DFT results

formula  measured  functional  atomic volume [Å³/atom]
anatase-type zirconia  ZrO2 (P21/c): volume 11.73 Å³/atom (298 K, diffraction)  SevenNet-0 (machine-learned potential)  14.9